{"formula": "ZrAg2In", "sg": "No. 216", "xc": "DFT (PBEsol)", "remark": "without LO-TO splitting", "top optical phonon [cm⁻¹]": 185}
{"formula": "SbP5", "sg": "No. 8", "xc": "r²SCAN+D3(BJ)", "remark": "without LO-TO splitting", "top optical phonon [cm⁻¹]": 459}
{"formula": "Mg4Ag3Ga", "sg": "No. 123", "xc": "DFT (PBEsol)", "remark": "without LO-TO splitting", "top optical phonon [cm⁻¹]": 255}
{"formula": "HfRuRhGa", "sg": "F-43m", "xc": "DFT (PBEsol)", "remark": "without LO-TO splitting", "top optical phonon [cm⁻¹]": 215}
{"formula": "SnIn2S2Te2", "sg": "R3m", "xc": "rVV10", "remark": "without LO-TO splitting", "top optical phonon [cm⁻¹]": 195}
{"formula": "Mg3Ga", "sg": "No. 221", "xc": "optPBE-vdW", "remark": "without LO-TO splitting", "top optical phonon [cm⁻¹]": 260}
{"formula": "Ti3Sn", "sg": "No. 221", "case": "-0.5% uniaxial strain along [111]", "xc": "hybrid DFT (HSE06)", "remark": "without LO-TO splitting", "top optical phonon [cm⁻¹]": 261}
{"formula": "BeMg3SeTe3", "sg": "No. 8", "xc": "DFT (PBEsol)", "remark": "without LO-TO splitting", "top optical phonon [cm⁻¹]": 430}
{"formula": "Cs2WO2S2", "sg": "No. 15", "case": "-1.5% biaxial strain in the (001) plane", "xc": "DFT (PBEsol)", "remark": "without LO-TO splitting", "top optical phonon [cm⁻¹]": 888}
{"formula": "Mo2GeSi3", "sg": "P4/mmm", "xc": "PET-OMAD-S (machine-learned potential)", "remark": "without LO-TO splitting", "top optical phonon [cm⁻¹]": 408}
{"formula": "Cd2HgZnSe4", "sg": "No. 8", "case": "-0.8% biaxial strain in the (001) plane", "xc": "DFT (r2SCAN)", "remark": "without LO-TO splitting", "top optical phonon [cm⁻¹]": 208}
{"formula": "Ti2RhNi", "sg": "No. 123", "case": "on the lattice of Sc2RhNi", "xc": "DFT (PBEsol)", "remark": "without LO-TO splitting", "top optical phonon [cm⁻¹]": 235}
{"formula": "SrYGa4", "sg": "No. 119", "xc": "SevenNet-0 (machine-learned potential)", "remark": "without LO-TO splitting", "top optical phonon [cm⁻¹]": 211}
{"formula": "Ba2Tl2O5", "sg": "No. 46", "case": "-1.2% biaxial strain in the (001) plane", "xc": "PET-MAD-S 1.6 (machine-learned potential)", "remark": "without LO-TO splitting", "top optical phonon [cm⁻¹]": 622}
{"formula": "Mg2LaTaSe6", "sg": "No. 148", "xc": "PET-OMat-S (machine-learned potential)", "remark": "without LO-TO splitting", "top optical phonon [cm⁻¹]": 232}
{"formula": "SnSi4C", "sg": "No. 44", "xc": "DFT (r2SCAN)", "remark": "without LO-TO splitting", "top optical phonon [cm⁻¹]": 557}
{"formula": "BiAsTe", "sg": "No. 12", "case": "at 1 GPa", "xc": "r²SCAN+D3(BJ)", "remark": "without LO-TO splitting", "top optical phonon [cm⁻¹]": 228}
{"formula": "Hf2Ti3Pt", "sg": "R-3m", "xc": "hybrid DFT (HSE06)", "remark": "without LO-TO splitting", "top optical phonon [cm⁻¹]": 376}
{"formula": "Si3C", "sg": "No. 164", "xc": "GFN1-xTB (tight binding)", "remark": "without LO-TO splitting", "top optical phonon [cm⁻¹]": 663}
{"formula": "MgCu2GeTe4", "sg": "No. 121", "case": "+3% biaxial strain in the (001) plane", "xc": "DFT (r2SCAN)", "remark": "without LO-TO splitting", "top optical phonon [cm⁻¹]": 242}
{"formula": "Ir2InGe", "sg": "No. 123", "xc": "DFT (r2SCAN)", "remark": "doubtful; without LO-TO splitting", "top optical phonon [cm⁻¹]": 240}
{"formula": "ZrTiPd", "sg": "No. 129", "case": "+1.6% biaxial strain in the (001) plane, other dimensions held", "xc": "DFT (PBEsol)", "remark": "without LO-TO splitting", "top optical phonon [cm⁻¹]": 279}
{"formula": "LiSr2AgO4", "sg": "No. 123", "case": "-1.5% uniaxial strain along [001]", "xc": "DFT (r2SCAN)", "remark": "without LO-TO splitting", "top optical phonon [cm⁻¹]": 580}
{"formula": "BaZnCu2P2", "sg": "No. 164", "xc": "hybrid DFT (HSE06)", "remark": "without LO-TO splitting", "top optical phonon [cm⁻¹]": 284}
{"formula": "AgCu2InS4", "sg": "No. 121", "xc": "PET-OMat-S (machine-learned potential)", "remark": "without LO-TO splitting", "top optical phonon [cm⁻¹]": 307}
{"formula": "TlSnBr3", "sg": "R-3", "case": "on the lattice of TlSnCl3", "xc": "r²SCAN+rVV10", "remark": "without LO-TO splitting", "top optical phonon [cm⁻¹]": 168}
{"formula": "Ag3NbS2TeSe", "sg": "No. 8", "case": "-2% biaxial strain in the (001) plane", "xc": "DFT (r2SCAN)", "remark": "without LO-TO splitting", "top optical phonon [cm⁻¹]": 391}
{"formula": "HfIrAgSn", "sg": "No. 119", "xc": "PET-OMAD-S (machine-learned potential)", "remark": "doubtful: it relaxed to a cell whose proportions differ from the given one's by over 8%; without LO-TO splitting", "top optical phonon [cm⁻¹]": 150}
{"formula": "niobium arsenide", "sg": "No. 109", "case": "+1% biaxial strain in the (110) plane", "xc": "vdW-DF3-opt2", "remark": "without LO-TO splitting", "top optical phonon [cm⁻¹]": 265, "experiment": "unstrained NbAs (non-centrosymmetric body-centred tetragonal (NbAs type), I41md): highest zone-centre phonon = 268.2 cm⁻¹ (single crystal, 300 K, polarized micro-Raman)"}
{"formula": "K2ScSbTe3S", "sg": "No. 6", "case": "-1.2% uniaxial strain along [001]", "xc": "DFT (r2SCAN)", "remark": "without LO-TO splitting", "top optical phonon [cm⁻¹]": 246}
{"formula": "In2CdF4", "sg": "No. 139", "case": "+1.2% biaxial strain in the (001) plane", "xc": "r²SCAN+rVV10", "remark": "without LO-TO splitting", "top optical phonon [cm⁻¹]": 366}
{"formula": "Ir3Rh", "sg": "No. 221", "xc": "DFT (r2SCAN)", "remark": "without LO-TO splitting", "top optical phonon [cm⁻¹]": 212}